compound & symmetry & case & functional & remark & compression modulus [GPa] & expt. \\
\hline
1T-tungsten diselenide & P-3m1, No. 164 & - & rev-vdW-DF2 & - & 49 & WSe2 (P63/mmc): bulk modulus = 72 GPa \\
face-centered cubic zirconium & - & - & PBEsol & - & 96 & Zr (P63/mmc): bulk modulus = 89.8 GPa \\
MoZrN$_{2}$ & P-6m2, No. 187 & - & PET-OMAD-S (machine-learned potential) & - & 277 & - \\
V3NbC3Si & Immm & - & PET-OMAD-S (machine-learned potential) & - & 230 & - \\
B1 scandium nitride & - & lattice fixed to that of HfN & PBE & - & 189 & ScN (Fm-3m): bulk modulus = 221 GPa (powder, synchrotron XRD in a diamond anvil cell to 53.9 GPa) \\
Ni$_{2}$Cu$_{3}$ & C2/m, No. 12 & - & MACE-MPA-0 (machine-learned potential) & - & 150 & - \\
Mn$_{4}$AsP$_{3}$ & P-6m2, No. 187 & - & MACE-MPA-0 (machine-learned potential) & doubtful: it relaxed to a cell whose proportions differ from the given one's by over 8% & 71 & - \\
PtPdTe$_{2}$Se$_{2}$ & P3m1, No. 156 & - & PET-MAD-S 1.6 (machine-learned potential) & - & 41 & - \\